Simulation summary

According to PBEsol, BiTl2FeO6 [P1] (120° spin spiral) has a maximum site-projected spin moment of 3.596 Bohr magnetons and an energy relative to the FM-initialized state of -58.21 meV per Fe atom.
According to r2SCAN, γ-MnS [P63mc] (spins up-down-up-down) has a maximum site-projected spin moment of 4.235 Bohr magnetons and a relative total energy (ferromagnetic start = 0) of -113.6 meV per Mn atom. As measured, MnS (wurtzite, P63mc) has an ordered moment of 5 μB (for Mn).
At the PBEsol level, MnPdP [Pmmn] (spins up-up-down-down) shows a maximum site-projected spin moment of 1.563 Bohr magnetons, a relative total energy (ferromagnetic start = 0) of 124.6 meV per Mn atom and a density of states within about 0.4 eV of the Fermi energy of 0.807 states/eV per atom.
According to PBEsol, CrB2 [Cmmm] (↑↑↓↓ spin order) has a maximum site-projected spin moment of 1.143 Bohr magnetons, an energy relative to the ferromagnetically initialized state of -29.60 meV per Cr atom and a density of states within about 0.4 eV of the Fermi energy of 0.596 states/eV per atom. Experimentally, CrB2 (P6/mmm) has an ordered moment of 0.5 μB (for Cr, in a cycloidal order, by neutron scattering, on a very thin sample).
At the N12-SX level, GdTe2 [P4/nmm] shows a maximum site-projected spin moment of 6.877 Bohr magnetons.
According to LDA, NaMoTl2F6 [Fm-3m] has a maximum site-projected spin moment of 1.638 Bohr magnetons.
At the r2SCAN level, KTiSe2 [C2/c] shows a maximum site-projected spin moment of 0.876 Bohr magnetons.
At the rev-vdW-DF2 level, O [P42/mnm] (at 2 GPa) shows a maximum site-projected spin moment of 0.812 Bohr magnetons and a median optical transition energy of 13.70 eV.
At the PBEsol level, NaLi2MoO4 [P-42c] shows a maximum site-projected spin moment of 0.660 Bohr magnetons, a median optical transition energy of 6.253 eV and a total energy with respect to the I-42m-ordered phase of 20.88 meV/atom.
According to r2SCAN, LuVO3 perovskite (15 GPa) has a maximum site-projected spin moment of 1.823 Bohr magnetons. As measured, LuVO3 (Pnma) at ambient pressure has an ordered moment of 1.2 μB (single crystal, for V, single-crystal neutron diffraction and spherical neutron polarimetry).
At the PBEsol level, Ag2FeSnS4 [Fmm2] (+1% (001) biaxial strain) shows a maximum site-projected spin moment of 3.056 Bohr magnetons, an energy difference ΔE with respect to the unstrained lattice of 0.767 meV/atom and an average in-plane normal stress (+ tensile, − compressive) of 0.576 GPa.
At the r2SCAN level, CoSnF6 [I4/m] (AFM, alternating (101) planes) shows a maximum site-projected spin moment of 2.706 Bohr magnetons.
According to HSE06, langasite-type Sr3Fe3Si2SbO14 (collinear up-up-down state) has a maximum site-projected spin moment of 3.846 Bohr magnetons and an energy relative to the FM-initialized state of -12.70 meV per Fe atom. When Sr3Fe3Si2SbO14 (P321) is measured, the ordered moment is 4.31 μB (for Fe, 1.8 K, neutron powder diffraction).
According to HSE06, Co2CrGaO6 [R3] (+1.6% (0001) biaxial strain) has a maximum site-projected spin moment of 2.831 Bohr magnetons and a median optical transition energy of 4.727 eV.
According to HSE06, BaMnOsO6 [P-31c] has a maximum site-projected spin moment of 2.896 Bohr magnetons.
At the mBJ level, Ni2SiO4 [Fd-3m] (5 GPa) shows a maximum site-projected spin moment of 1.775 Bohr magnetons. Experimentally, Ni2SiO4 (Pnma) at ambient pressure has an ordered moment of 2.08 μB (for Ni, 2 K, neutron powder diffraction).